{"formula": "La2AgAuO6", "sg": "Pm, #6", "xc": "DFT-PBEsol", "incompressibility [GPa]": 112}
{"formula": "InGa2AlAs4", "sg": "Pmm2, #25", "case": "-0.8% biaxial strain parallel to (001)", "xc": "DFT-HSE06", "volume per atom [Å³/atom]": 24.0}
{"formula": "Si4C3Ge", "sg": "P-43m", "case": "-3% biaxial strain in the (001) plane", "xc": "DFT-PBEsol", "300 K lattice-scattering resistivity in the basal plane [μΩ-cm]": 35.45, "phonon-limited resistivity along the c axis at 300 K [μΩ-cm]": 42.42, "electron-phonon coupling constant λ": 0.263, "electron MFP at 300 K [nm]": 11.74}
{"formula": "Zr4PtCu", "sg": "Cmmm", "xc": "optPBE-vdW", "volume per atom [Å³/atom]": 20.0}
{"formula": "Cu2HgO3", "sg": "R-3m", "xc": "DFT-r2SCAN", "heat of formation [eV/atom]": -0.46}
{"formula": "LuZrGe4", "sg": "Pm, #6", "xc": "PET-OMAD-S (machine-learned potential)", "shear modulus (VRH average) [GPa]": 59.25, "aggregate Young's modulus Y (VRH) [GPa]": 147.0, "Poisson's ratio from the Hill-averaged bulk and shear moduli": 0.240, "polycrystalline P-wave velocity [km s⁻¹]": 4.568, "shear sound speed (polycrystalline) [km s⁻¹]": 2.671, "Debye temperature from elastic constants [K]": 333.1}
{"formula": "InGaTe2", "sg": "R3m", "xc": "TASK", "calculated smallest direct gap [eV]": 1.319}
{"formula": "3R-CuInO2", "xc": "DFT (LDA)", "remark": "without LO-TO splitting", "highest-frequency Γ mode without LO–TO splitting [cm⁻¹]": 684, "observed": "highest zone-centre phonon = 678 cm⁻¹ (3-layer polytype, powder, Raman)"}
{"formula": "CaLaRuNi", "sg": "Amm2, #38", "xc": "DFT-r2SCAN", "volume per atom [Å³/atom]": 23.3}
{"formula": "Co2NiGe2", "sg": "R3m", "case": "+1.6% uniaxial strain along [11-20]", "xc": "SevenNet-l3i5 (machine-learned potential)", "strain energy per atom [meV/atom]": 0.611, "uniaxial stress (+ tensile, − compressive) [GPa]": 1.011}
{"formula": "Al6SbAs5", "sg": "Cm, #8", "xc": "DFT-r2SCAN", "remark": "without LO-TO splitting", "highest-frequency Γ mode without LO–TO splitting [cm⁻¹]": 399}
{"formula": "SrBe2PAs", "sg": "I4mm, #107", "xc": "DFT-PBEsol", "incompressibility [GPa]": 71}
{"formula": "RuTaO4", "sg": "I4_1md, #109", "xc": "DFT-HSE06", "heat of formation [eV/atom]": -2.13}
{"formula": "Hg3STeSe", "sg": "P21", "xc": "DFT (LDA)", "energy relative to the composition-weighted average of Hg3SSe2 and Hg3STe2 in their Cmc21 forms [meV/atom]": 1.499}
{"formula": "LiMgP", "sg": "R-3m", "xc": "DFT-HSE06", "calculated smallest direct gap [eV]": 2.823}
{"formula": "Mg2CdZnS4", "sg": "R3m, #160", "xc": "DFT-r2SCAN", "conduction-band effective mass [mₑ]": 0.22}